DFT results

Compound  Symmetry  System  Method  Remark  Result  measured
M-YTaO4  C2/c  at 3 GPa  r2SCAN+SOC  -  computed lowest direct bandgap 4.804 eV  YTaO4 (C2/c) at ambient pressure: band gap = 5.0 eV (transmittance)
V₂NbTaO₁₀  Amm2  -  HISS  -  computed lowest direct bandgap 3.918 eV  -
ordered Cd₀.₂₅Zn₀.₇₅Se  P-4m2  under biaxial strain of +0.75% in the (110) plane  HSE06 hybrid DFT  -  computed lowest direct bandgap 1.947 eV; E_strained − E_unstrained 0.596 meV atom⁻¹; ⟨σ_∥⟩ (tension positive) 0.515 GPa  Cd0.25Zn0.75Se (alloy, F-43m): band gap = 2.46 eV (film, 15 K, photoluminescence)
CaAg2SnSe4  I-4  -  DFT (PBEsol)  -  computed lowest direct bandgap 0.532 eV  -
GaAl2P3  I-4m2  +2% biaxial strain in the (001) plane  DD-r2SCANH  -  computed lowest direct bandgap 2.420 eV  -
AgH₄WNS₄  I-4  -  HSE06+D3(BJ)  -  computed lowest direct bandgap 2.782 eV  -
NaKSeS  P3m1  -  HSE06 hybrid DFT  -  computed lowest direct bandgap 2.418 eV  -
Au₂Tl₂Se₃S  Amm2  -  HSE06 hybrid DFT  doubtful  computed lowest direct bandgap 1.159 eV  -